Q: What does GFN1-xTB (tight binding) give for 2H-SiC (P63mc) (+3% biaxial strain in the (0001) plane)?
A: The ΔE vs. the undeformed cell is 29.39 meV atom⁻¹ and the half-trace of the in-plane stress tensor (compression negative) is 13.18 GPa.

Q: What does SCAN give for SnS2 (I4/m) (remark: doubtful: it includes the strain energy of another functional's geometry)?
A: The E_form is -0.4 eV per atom.
When SnS2 (P-3m1) is measured, the formation enthalpy is -153.55 kJ/mol (298 K).

Q: What does PET-OMat-S (machine-learned potential) give for CdSnNSb (#156)?
A: The lowest zone-centre optic mode frequency (negative when imaginary) is 48.43 cm-1.

Q: What does PW91 give for BaSrHf2O6 (#123) (strained +6.75% in shear between [001] and [110])?
A: The calculated E_g is 3.4 eV.

Task: estimate the PBE result for MgSnAs2 (#160) (-1.5% strain applied along the [0001] axis).
Answer: ΔE vs. the undeformed cell 1.246 meV atom⁻¹ and uniaxial stress (tension positive) -0.930 GPa

Task: estimate the r2SCAN result for hafnium titanate (#14) (remark: doubtful: it includes the strain energy of another functional's geometry).
Answer: ΔE (vs. Pc phase) 24.58 meV atom⁻¹

Task: estimate the SevenNet-0 (machine-learned potential) result for BaPb3Al2Bi2O12 (#107).
Answer: volume 14 Å³ per atom

Q: What does r2SCAN give for ScBN2 (#156)?
A: The E_form is -0.9 eV per atom.

Task: estimate the PBEsol result for Cr (Im-3m).
Answer: C44 115.2 GPa, polycrystalline Poisson's ratio ν (Hill average) 0.283, speed of sound (longitudinal, polycrystalline) 7.843 km s⁻¹, polycrystalline transverse sound velocity 4.313 km s⁻¹ and Debye temperature from elastic wave velocities 640.1 K
As measured, it has a C44 of 99 GPa (bcc, 298 K), a Poisson's ratio of 0.21 (isotropic), a longitudinal speed of sound of 6.608 km/s (polycrystal, 293 K), a transverse speed of sound of 4.005 km/s (polycrystal, 293 K) and a Debye temperature of 630 K (low-temperature value).

Q: What does B3LYP give for cubic cesium lead triiodide?
A: The calculated direct band gap is 2.368 eV.

Q: What does PET-OMat-S (machine-learned potential) give for Cd5Zn3S7Se (#156)?
A: The volume is 24 Å³ per atom.

Task: estimate the LDA result for nickel dioxide (#227) (-1% equibiaxial strain in (001)) (remark: doubtful: the k-points may have missed a band edge, or a crossing of bands).
Answer: calculated E_g 1.0 eV

Q: What does HSE06 give for scandia (#167) (+2% strain along [0001], no Poisson relaxation)?
A: The calculated E_g is 6.1 eV.
Experiment gives unstrained Sc2O3 (bixbyite, Ia-3) a band gap of 6.3 eV.

Q: What does r2SCAN give for rock-salt ZrN (Fm-3m) (+3% biaxial strain in the (001) plane, other dimensions held)?
A: The lowest zone-centre optic mode frequency (negative when imaginary) is 407.3 cm-1.

Task: estimate the PET-MAD-S 1.6 (machine-learned potential) result for SnSi3C2Ge2 (Cm) (remark: doubtful: it relaxed to a cell whose proportions differ from the given one's by over 8%).
Answer: E_form 0.3 eV per atom

Task: estimate the PBE result for InAl2BN4 (#6).
Answer: calculated direct band gap 2.185 eV

Task: estimate the MS2 result for cubic perovskite lead metastannate.
Answer: calculated E_g 2.0 eV
Experimentally, PbSnO3 (Fd-3m) has a band gap of 2.8 eV (powder, UV-vis diffuse reflectance).

Q: What does PBEsol give for ZrNiSi4 (#38) (under 4 GPa)?
A: The density of electronic states g(E) within roughly 0.2 eV on either side of the Fermi level is 0.513 states/eV per atom.

Task: estimate the MACE-MPA-0 (machine-learned potential) result for H2CuSiO4 (#6).
Answer: compression modulus 77 GPa

Task: estimate the r2SCAN result for rock salt calcium telluride.
Answer: volume 33 Å³ per atom
Measurements on it find a volume of 31.93 Å³/atom (diffraction).

Q: What does r2SCAN+rVV10 give for SnReS4 (#10) (under 4 GPa)?
A: The volume is 19 Å³ per atom.

Task: estimate the PET-OMAD-S (machine-learned potential) result for NbSb2 (C2/m) (-2.4% biaxial strain in the (010) plane).
Answer: ΔE vs. the undeformed cell 16.22 meV atom⁻¹ and half-trace of the in-plane stress tensor (compression negative) -4.998 GPa

Q: What does PBE give for CrFeNi2 (#99)?
A: The ρ_calc is 8.417 g cm⁻³, the mean nearest-neighbor separation is 2.464 Å, the a-axis lattice constant is 2.464 Å, the c is 7.317 Å and the average distance from the Cr site to its 12 nearest neighbors is 2.517 Å.

Q: What does MACE-MPA-0 (machine-learned potential) give for B1 neodymium monosulfide?
A: The Voigt–Reuss–Hill shear modulus is 37.62 GPa, the modulus of elasticity (Hill average) is 97.96 GPa, the C11 is 198.7 GPa, the C12 is 24.45 GPa, the C44 is 19.72 GPa and the polycrystalline Poisson's ratio ν (Hill average) is 0.302.

Task: estimate the SevenNet-0 (machine-learned potential) result for GaInB2N4 (#8).
Answer: lowest zone-centre optic mode frequency (negative when imaginary) 106.0 cm-1

Task: estimate the PBE result for Pb7S4Se3 (R-3m) (R-3m order with 43% unlike pairs).
Answer: calculated E_g 0.5 eV

Task: estimate the PBEsol result for cubic indium nitride (-1.5% strain applied along the [110] axis).
Answer: ρ_calc 6.930 g cm⁻³, mean nearest-neighbor separation 2.155 Å, d_min(In–first shell) 2.155 Å, longest In–X distance (X = first-shell neighbor) 2.158 Å and average lateral strain 0.476 %
When unstrained InN (cubic, F-43m) is measured, the density is 6.97 g/cm³ (X-ray).

Task: estimate the LAK result for GaIn2As3 (#63) (under 4 GPa).
Answer: density of electronic states g(E) within roughly 0.4 eV on either side of the Fermi level 0.394 states/eV per atom

Task: estimate the LDA result for NiAs-type molybdenum mononitride (#194) (remark: doubtful: it includes the strain energy of another functional's geometry).
Answer: E_form -1.0 eV per atom
Measurements on MoN (phase not stated) find a formation enthalpy of -70 kJ/mol.

Task: estimate the HSE03 result for GaAlPSb (#156) (lattice parameters set to GaAlAsSb values).
Answer: calculated E_g 0.0 eV

Task: estimate the PW91 result for a two-dimensional structure of In4TeS3 (biaxially strained in plane by +1%) (remark: doubtful).
Answer: E_vac − E_VBM 5.7 eV

Task: estimate the HSE06 result for geikielite (MgTiO3) (R-3).
Answer: calculated E_g 5.1 eV
Experiment gives it a band gap of 3.7 eV (298 K).